Calculated properties

Ag2GeSTe2 (Cmc21)
functional: DFT-HSE06
theoretical smallest valence-to-conduction band gap at the same k-point: 0.867 eV

BaMg2O3 (Immm)
functional: DSH
theoretical smallest valence-to-conduction band gap at the same k-point: 6.296 eV

AlBP$_{2}$ (P3m1), uniaxial ε_[11$\bar{2}$0] = +2%, ε$_{⊥}$ = 0
functional: DFT-HSE06
theoretical smallest valence-to-conduction band gap at the same k-point: 1.922 eV

NaBaAgSnS$_{4}$ (I$\bar{4}$), at p = 1 GPa
functional: DFT-HSE06
theoretical smallest valence-to-conduction band gap at the same k-point: 2.777 eV

CsI (Fm$\bar{3}$m)
functional: DFT-PBEsol
theoretical smallest valence-to-conduction band gap at the same k-point: 3.893 eV
expt.: CsI (CsCl type, Pm-3m): band gap = 6.1 eV

Li$_{4}$OBr$_{2}$ (I4/mmm), uniaxially strained by +1.5% along [110]
functional: LAK
theoretical smallest valence-to-conduction band gap at the same k-point: 5.707 eV

CsHS (R3m)
functional: DFT-PBEsol
theoretical smallest valence-to-conduction band gap at the same k-point: 3.093 eV

LiZnP (F$\bar{4}$3m)
functional: DFT-r2SCAN
theoretical smallest valence-to-conduction band gap at the same k-point: 2.193 eV

In$_{5}$AlAs$_{6}$ (R3)
functional: PBE0
theoretical smallest valence-to-conduction band gap at the same k-point: 1.362 eV

InGaBP$_{3}$ (P3m1), +1% biaxial strain parallel to (0001)
functional: MN15
theoretical smallest valence-to-conduction band gap at the same k-point: 2.453 eV

ordered GaTe$_{0.125}$Se$_{0.875}$ (P3m1)
functional: MVS
theoretical smallest valence-to-conduction band gap at the same k-point: 2.065 eV

alpha-V2O5 (Pmmn)
functional: HSE06+D3(BJ)
theoretical smallest valence-to-conduction band gap at the same k-point: 3.864 eV
expt.: smallest direct gap = 2.3 eV (powder, diffuse reflectance)

CuAu-ordered GaAlN2 (P-4m2), at 4 GPa
functional: HSE06@PBE
theoretical smallest valence-to-conduction band gap at the same k-point: 4.357 eV

Na6OSe2 (P-3m1)
functional: DFT-PBEsol
theoretical smallest valence-to-conduction band gap at the same k-point: 1.417 eV

La4Al3GaO12 (P-1)
functional: B3LYP
theoretical smallest valence-to-conduction band gap at the same k-point: 6.049 eV

SbN9 (R-3), at 4 GPa
functional: rVV10
theoretical smallest valence-to-conduction band gap at the same k-point: 2.241 eV